Calculated properties

Calculations on SrPd2As2 (I4/mmm) with PBE yield a density of states within about 0.2 eV of the Fermi energy of 0.407 states/eV per atom.

With PBEsol, we obtain for YBCO (YBa2Cu3O7) (+2% uniaxial strain along [100], other dimensions held) (remark: doubtful) a density of states within about 0.4 eV of the Fermi energy of 0.347 states/eV per atom.

With PBE, we obtain for CsCl-type TiCu a mean atomic volume of 14.7 Å³/atom. Experimentally, TiCu (P4/mmm) has a volume of 14.08 Å³/atom (diffraction).

Calculations on orthorhombic Nb3AsP2 (Imm2) with PBE yield a lattice parameter along the a axis of 3.385 Å, a b-axis lattice constant of 3.386 Å, a lattice constant c of 34.64 Å, a D_calc of 6.953 g/cm^3, an average nearest-neighbour interatomic distance of 2.560 Å and a minimum distance from Nb to its nearest neighbors of 2.534 Å.